With r²SCAN, we obtain for the tin arsenide SnAs3 [R-3m, rhombohedral] a volume of 24.4 Å³/atom. In experiments on CH5NTeZn (Pbca), the volume is 13.10 Å³/atom (293 K, diffraction). Calculations on CH5NTeZn [Pbca, orthorhombic] with r2SCAN+rVV10 yield a volume of 12.2 Å³/atom. Calculations on the sodium calcium plutonium chloride Na2CaPuCl8 [P2/m, monoclinic] with r2SCAN+rVV10 yield a volume of 27.3 Å³/atom. With r²SCAN, we obtain for Zn2SnGeN4 [Pmn21] a volume of 12.3 Å³/atom. Calculations on NaCaTaS4 [P21/m] with r2SCAN+rVV10 yield a volume of 24.5 Å³/atom. With r²SCAN, we obtain for intermetallic La3Au7Ga4 [C2/m, monoclinic] a volume of 20.9 Å³/atom. With r²SCAN, we obtain for Ti2Mo [Pnma] a volume of 16.4 Å³/atom. In experiments on CsLiSO3·2H2O (Cm), the volume is 12.84 Å³/atom (diffraction). Calculations on CsLiSO3·2H2O [Cm, monoclinic] with r²SCAN yield a volume of 12.7 Å³/atom. With r²SCAN, we obtain for CaRhAl [Pnma] a volume of 19.3 Å³/atom. Calculations on the thallium gallium bromide Tl3GaBr6 [Cmc21, orthorhombic] with r2SCAN+rVV10 yield a volume of 36.5 Å³/atom. With r2SCAN+U+rVV10, we obtain for the cesium copper mercury chloride Cs3Cu2HgCl9 [P-3m1, trigonal] a volume of 25.2 Å³/atom. Calculations on LiMnPa2Se6 [R3] with r2SCAN+rVV10 yield a volume of 26.1 Å³/atom. Calculations on the hafnium ruthenium boride Hf2RuB2 [P4/mbm, tetragonal] with r²SCAN yield a volume of 12.7 Å³/atom. Calculations on TaBa3N3Cl2 [P63cm, hexagonal] with r²SCAN yield a volume of 23.4 Å³/atom. With r²SCAN, we obtain for intermetallic NaCa4AgSn2 [R-3m, rhombohedral] a volume of 28.1 Å³/atom. With r²SCAN, we obtain for Na2Cu2MnSe4 [C2/m] a volume of 20.2 Å³/atom. Calculations on Ni2BaSbAs [I4mm, tetragonal] with r²SCAN yield a volume of 21.9 Å³/atom. With r²SCAN, we obtain for the lanthanum cobalt tin antimonide La4CoSnSb [Cmcm, orthorhombic] a volume of 31.5 Å³/atom. Calculations on C14H18N3OP [Cmc21] with r2SCAN+rVV10 yield a volume of 8.9 Å³/atom. Calculations on the scandium zirconium phosphide ScZrP2 [R-3m, rhombohedral] with r²SCAN yield a volume of 18.6 Å³/atom. With r2SCAN+rVV10, we obtain for C17H11N2O4Re [P-1] a volume of 10.7 Å³/atom. With r2SCAN+rVV10, we obtain for C7H5Cl2NO2 [P212121, orthorhombic] a volume of 11.6 Å³/atom. Calculations on the strontium rhodium hydride SrRh2H8 [Cmmm, orthorhombic] with r²SCAN yield a volume of 8.1 Å³/atom. With r²SCAN, we obtain for Hf2NiRuSb2 [I-42d] a volume of 19.7 Å³/atom.